Calculated properties

rev-vdW-DF2 run on Ca1 Sb1 Te3 Tl1 (C2/m) finished: heat of formation = -0.7 eV atom⁻¹
r²SCAN run on Be4 Ni1 Ti1 (P-6m2) finished: heat of formation = -0.3 eV atom⁻¹
GGA-PBEsol run on Al2 Y3 (P4/mbm) finished: heat of formation = -0.3 eV atom⁻¹ [observed: Al2 Y3 (P42/mnm): formation enthalpy -234.4 kJ/mol (Calvet calorimetry)]
vdW-DF-cx run on CaBeSi2 (Cmcm) finished: heat of formation = -0.3 eV atom⁻¹
r2SCAN+rVV10 run on AgSn4As4P (R-3m) finished: heat of formation = 0.0 eV atom⁻¹
r²SCAN run on calcite-type NaNO3 finished: heat of formation = -1.0 eV atom⁻¹ [observed: formation enthalpy -467.9 kJ/mol (298 K)]
r²SCAN run on Cu1 Mg2 O5 Ta1 (P31m) finished: heat of formation = -2.6 eV atom⁻¹
r2SCAN+rVV10 run on Al2 Ba1 Br6 Te1 (P1) finished: heat of formation = -1.5 eV atom⁻¹
r2SCAN+rVV10 run on Sr2CaMgSn2 (P-4m2) finished: heat of formation = -0.7 eV atom⁻¹
r²SCAN run on Ga1 La1 Mg1 (P-62m) finished: heat of formation = -0.5 eV atom⁻¹
r²SCAN run on Be1 Mg2 Rh2 Zn1 (P4/mmm) finished: heat of formation = -0.4 eV atom⁻¹
r2SCAN+rVV10 run on Bi2 In2 Se3 (R-3m) finished: heat of formation = -0.5 eV atom⁻¹